Computed values

* VCoB2 in #119, at 5 GPa: rev-vdW-DF2 mean density of states in a window of roughly ±0.2 eV centred on E_F 0.486 states/eV per atom
* BaSrCuO3 in #44, (001) biaxial strain, ε = -0.75%: DFT-LDA mean density of states in a window of roughly ±0.2 eV centred on E_F 0.119 states/eV per atom
* Sc5Al3N8 in R-3m: SevenNet-l3i5+D3(BJ) (machine-learned potential) lowest optical-branch frequency at the BZ center (negative for an imaginary mode) 78.33 cm^-1
* Zr5Si3 in #140: DFT (PBE) volume 19 A^3/atom; vs measured: Zr5Si3 (P63/mcm): volume 18.71 Å³/atom (diffraction)
* zircon-type YAsO4 in I41/amd, +0.8% uniaxial strain along [100]: DFT (PBE) volume 14 A^3/atom; vs measured: unstrained YAsO4 (I41/amd): volume 12.40 Å³/atom (diffraction)
* body-centered cubic gold: RPBE ⟨v_F⟩ 13.86 10⁵ m/s, energy relative to fcc 6.47 meV atom⁻¹
* VWGe2Si2 in #123, (001) biaxial strain, ε = -1%: optB88-vdW volume 14 A^3/atom
* MnZn3 in #221: DFT (PBEsol) (remark: not the ground state) total magnetic moment per atom 0.6 μ_B/atom
* Ni2CuSn in #216, at 6 GPa: r²SCAN+rVV10 volume 13 A^3/atom; vs measured: Ni2CuSn (Fm-3m) at ambient pressure: volume 13.05 Å³/atom (diffraction)
* PtMoSe2Te2 in #156: PBE+D3(BJ) volume 22 A^3/atom
* Sn2SiGeS8 in Imm2: MACE-MPA-0 (machine-learned potential) ΔE_f -0.1 eV atom⁻¹
* CuAu-ordered Ga2AsSb in P-4m2: PBE+D3(BJ) (remark: doubtful) G_Hill 31.53 GPa, Young's modulus (Voigt–Reuss–Hill average) 79.88 GPa, C11 99.15 GPa, C12 30.36 GPa, C13 41.05 GPa, C33 90.17 GPa
* TiSSe in #187: optB88-vdW volume 21 A^3/atom
* BC8 carbon: B3LYP calculated E_g 4.3 eV; vs measured: C (diamond, Fd-3m): band gap 5.45 eV (298 K)
* Sc5InN6 in #10: PET-OMAD-S (machine-learned potential) lowest optical-branch frequency at the BZ center (negative for an imaginary mode) 126.9 cm^-1
* SrMnOS in #160, at 4 GPa: DFT (PBE) total magnetic moment per atom 1.2 μ_B/atom